DFT results

[r2SCAN] ZrMgCu2O4 in P2/m: formation energy per atom = -2.3 eV atom⁻¹
[r²SCAN+rVV10] Ag2HgSiTe2Se2 in C2: calculated density = 6.44 g/cc, energy relative to competing phases = 67 meV/atom, cohesive energy (E_coh) = 2.98 eV atom⁻¹
[r2SCAN] Bi6SeO12 in R-3: κL along a at 300 K (BTE, r2SCAN) = 1.37 W/mK, lattice thermal cond. κ_latt ∥ b (T = 300 K, r2SCAN, Boltzmann eq.) = 1.37 W/mK, c-axis phonon thermal conductivity κph at T = 300 K (Boltzmann transport equation, r²SCAN meta-GGA) = 2.31 W/mK, Λ50 at 300 K (phonon BTE, r2SCAN) = 12.7 nm, isotopically pure average lattice thermal conductivity at 300 K (r2SCAN, BTE) = 1.68 W/mK, 4ph scattering rate Γ_4ph normalised by the total rate for heat-carrying modes at 300 K (BTE with r2SCAN force constants) = 12.9 %
[r2SCAN] BeZn2GeP2Se2 in P-4m2: bulk modulus = 78 GPa
[r2SCAN] BS in R-3: clamped-ion dielectric permittivity ε(∞) = 5.32, lowest optical phonon frequency at Γ = 206 cm⁻¹, highest optical phonon frequency for q → 0 including the nonanalytic term = 1012 cm⁻¹, mean infrared-active phonon frequency = 570 cm⁻¹
[HSE06+D3] Bi2SrTe4 in R-3m: calculated E_gap = 1.2 eV
[r²SCAN+rVV10] InAl4As5 in P21: shear modulus = 40 GPa, Young's modulus = 101 GPa
[r2SCAN] NaCs2As3O9 in P63/m: ion-clamped dielectric constant (r²SCAN) = 2.59
[HSE06] InNaTe2 in I4/mcm: calculated E_gap = 1.3 eV
[HSE06] Co3Ga3O8 in P4332: calculated lowest direct bandgap = 3.96 eV, calculated Eg^SOC = 3.96 eV
[phonons alone in r²SCAN, at 300 K] Ti2CH2 in P-3m1: electron MFP at 300 K (r²SCAN, incl. SOC correction if any) = 17.2 nm, r2SCAN electron-phonon resistivity at 300 K, SOC-corrected where applicable = 12.95 μΩ-cm
[r2SCAN] ordered PtSe0.25S0.75 in P2: calculated density = 11.10 g/cc, energy relative to competing phases = 45 meV/atom, cohesive energy (E_coh) = 4.73 eV atom⁻¹
[r2SCAN] PtSnO4 in Pnma: formation energy per atom = -1.2 eV atom⁻¹
[PBEsol with the coupling to phonons] ReNb2B2 in P4/mbm: linear specific heat coefficient = 5.90 mJ/(mol K²)
[r²SCAN+rVV10] BiGa2NaKSb7 in Pmn21: formation energy per atom = -0.2 eV atom⁻¹
[r2SCAN] Ta2MgSe4 in Pnnm: formation energy per atom = -1.0 eV atom⁻¹
[r²SCAN, from the optical spectrum] Li6Cu16Si7 in Fm-3m: intraband plasma frequency = 3.98 eV
[r2SCAN] MoTaCN in P3m1: bulk modulus = 355 GPa
[r2SCAN] MgWO4 in Cmmm: mean atomic volume = 11 Å³ per atom; vs experiment: MgWO4 (P2/c): volume = 11.00 Å³/atom (diffraction)
[Meep, on r²SCAN] Al4IrMn in Pmmm: image contrast of the mask's dense lines = 92.3 %, two-pitch best-focus delta of the mask = 8.0 nm
[r2SCAN] Re3W in P63/mmc: calculated density = 20.49 g/cc, cohesive energy (E_coh) = 7.49 eV atom⁻¹, density of states at the Fermi energy = 1.016 per eV per atom
[r2SCAN] Be2GeO4 in I-42d: ion-clamped dielectric constant (r²SCAN) = 3.21
[r2SCAN] Al2InF9 in P321: formation energy per atom = -3.5 eV atom⁻¹
[r2SCAN] K3Nb3O12B2 in P31m: shear modulus = 49 GPa, Young's modulus = 130 GPa
[PBEsol] W2TaB in Cmcm: mean atomic volume = 13 Å³ per atom
[r²SCAN+rVV10] Ba2OSe in Pnma: magnetic moment per atom = 0.0 μB per atom
[PBE0] CaCl2 in Fm-3m: magnetic moment per atom = 0.0 μB per atom
[r2SCAN] Li2Ni19Si6O32 in C2/m: saturation magnetic polarisation Js = 0.04 T
[HSE06] orthorhombic Ca2Si: calculated lowest direct bandgap = 0.71 eV; vs experiment: band gap = 0.9 eV (298 K)
[r2SCAN] (110)-oriented W2Si3O12 surface in C2/c: surface energy per unit area = 0.9 J/m²
[r²SCAN+rVV10] (C2H6)(CH4)(HCl)2(PCl2F) in P1, (101) slab: surface energy per unit area = 0.1 J/m²
[G₀W₀@r²SCAN] ScHf3S6 in C2/m, start: r²SCAN: hot-electron lifetime at 2 eV (G0W0) = 3.4 fs, single-shot GW inelastic MFP of excited electrons at 2 eV = 0.8 nm, single-shot GW inelastic MFP of excited electrons at 5 eV = 0.5 nm